Simulation summary

1. Co2Cl3Br3, 2D slab: r2SCAN (remark: doubtful) VBM depth below vacuum 7.2 eV
2. GaB3N2P2 in Imm2, no. 44: GFN1-xTB (tight binding) lowest optical phonon frequency at Γ (imaginary shown as negative) -66.63 cm-1
3. demicheleite-(Br) (BiSBr) in Pnma, +1.5% uniaxial strain along [010]: r2SCAN+D3(BJ) me* 0.43 m_e
4. L10 NiFe, +1.5% equibiaxial strain in (100): EAM (force field) lowest optical phonon frequency at Γ (imaginary shown as negative) 185.2 cm-1
5. Sc3Y2N5 in I4/mmm: PBEsol volume per atom 13 Å3/atom
6. SrTiO3 (strontium titanium trioxide) in Amm2, no. 38, +2% equibiaxial strain in (010): PBE (remark: without LO-TO splitting) ω_max(Γ) 561 cm-1; vs experimental value: unstrained SrTiO3 (cubic perovskite, Pm-3m): highest zone-centre phonon 546 cm⁻¹ (earlier experimental reports)
7. α-PbF2 in Pnma: PBEsol volume per atom 16 Å3/atom; vs experimental value: volume 16.01 Å³/atom (diffraction)
8. GeTi3O8 in P312, no. 149: PET-OMat-S+D3(BJ) (machine-learned potential) (remark: without LO-TO splitting) ω_max(Γ) 1006 cm-1
9. MnCoNi6 in P4/mmm, no. 123, +1.6% equibiaxial strain in (001): MEAM (force field) volume per atom 11 Å3/atom
10. Pd2Au2In3Sn in Amm2, no. 38: WC density of states within about 0.4 eV of the Fermi energy 0.341 states/eV per atom
11. Mg2CdZn3O6 in P3m1, no. 156: PBEsol lattice constant a 3.051 Å, lattice constant c 15.03 Å, crystallographic density Dx 6.211 g/cm^3, average nearest-neighbour interatomic distance 2.140 Å, minimum first-shell distance around Mg 2.106 Å, first-shell Mg bond distance (max.) 2.121 Å
12. SrLiSn in P63/mmc, no. 194, +1% equibiaxial strain in (0001): TPSS (remark: doubtful) density of states within about 0.4 eV of the Fermi energy 0.225 states/eV per atom
13. Sn2Ge5Si in P3m1, no. 156, under uniaxial strain of +2.25% in the [0001] direction: GFN1-xTB (tight binding) volume per atom 26 Å3/atom
14. WMoPt2 in Pm, no. 6, +4.5% uniaxial deformation along [001], cell otherwise fixed: r2SCAN density of states within about 0.2 eV of the Fermi energy 0.760 states/eV per atom, strain energy per atom 37.36 meV per atom, uniaxial stress σ (positive in tension) 15.81 GPa
15. CaCl2 (calcium dichloride) in Fm-3m, no. 225: r2SCAN+rVV10 (remark: without LO-TO splitting) ω_max(Γ) 204 cm-1
16. NiV2O6 (nickel(II) metavanadate), 2D slab: PBEsol CBM depth below vacuum 5.4 eV
17. TaNbN2 in P-3m1, no. 164: SevenNet-0 (machine-learned potential) formation energy -0.9 eV/atom
18. Zn2PBr in R3m, no. 160, in the Zn2AsBr lattice: PBE+D3(BJ) (remark: without LO-TO splitting) ω_max(Γ) 351 cm-1
19. Fe7PtPd6 in P4/mmm, no. 123, +0.75% equibiaxial strain in (001): PBEsol density of states within about 0.4 eV of the Fermi energy 0.763 states/eV per atom, spin polarisation near the Fermi level -59.13 %, largest on-site spin moment 2.918 μ_B, strain energy per atom 1.213 meV per atom, average in-plane normal stress (+ tensile, − compressive) 2.053 GPa
20. KCuH2O2 in C2, no. 5, at p = 5 GPa: PBE+D3(BJ) calculated minimum direct band gap 2.742 eV
21. SbInNi2O6 in R3: PBE net spin moment 0.0 μ_B/atom
22. BaCaTi2O6 in P4mm, no. 99, +1% equibiaxial strain in (001): rigid-ion Morse (force field) (remark: doubtful: it relaxed to a cell whose proportions differ from the given one's by over 8%) volume per atom 12 Å3/atom
23. WS2 (tungsten(IV) sulfide), 2D slab, biaxial strain ε∥ = +2%: PBEsol VBM depth below vacuum 5.7 eV
24. Mg3CdN in Pm-3m, no. 221: SevenNet-0 (machine-learned potential) volume per atom 17 Å3/atom
25. CdZnO2 in Pmn21, no. 31: PBE0@PBE calculated bandgap 2.2 eV
26. SiGe in Imm2, no. 44, -0.75% equibiaxial strain in (100): PBEsol (remark: without LO-TO splitting) ω_max(Γ) 489 cm-1; vs experimental value: Si0.5Ge0.5 (diamond-type random alloy, Fd-3m): highest zone-centre phonon 490 cm⁻¹ (film, 300 K, Raman scattering)
27. Bi3SbSeTe5 in Cm, no. 8, +1% equibiaxial strain in (100): PET-OMat-S+D3(BJ) (machine-learned potential) volume per atom 33 Å3/atom
28. Sn2Se3Te in P3m1, no. 156: LDA (remark: doubtful: it includes the strain energy of another functional's geometry) formation energy -0.1 eV/atom
29. Ba3ZrSn2O9 in P4/mmm, no. 123, under biaxial strain of +2.4% in the (001) plane, other dimensions fixed: rigid-ion Morse (force field) strain energy per atom 18.59 meV per atom, average in-plane normal stress (+ tensile, − compressive) 8.105 GPa
30. Ta2O5 (ditantalum pentoxide) in I4/mmm, no. 139, at p = 1.5 GPa: HSE06@PBE calculated minimum direct band gap 3.467 eV; vs experimental value: Ta2O5 (Amm2) at ambient pressure: band gap 4.0 eV (powder, diffuse reflectance)
31. Cd4Mg2S3Se3 in P3m1: PBE direction-averaged hole mass mh (harmonic mean) 0.399 m_e
32. FeMn3Zn4 in P4/mmm, no. 123: PBEsol lattice constant a 5.280 Å, lattice constant c 3.596 Å, crystallographic density Dx 7.988 g/cm^3, average nearest-neighbour interatomic distance 2.588 Å, minimum first-shell distance around Mn 2.592 Å, first-shell Mn bond distance (max.) 2.640 Å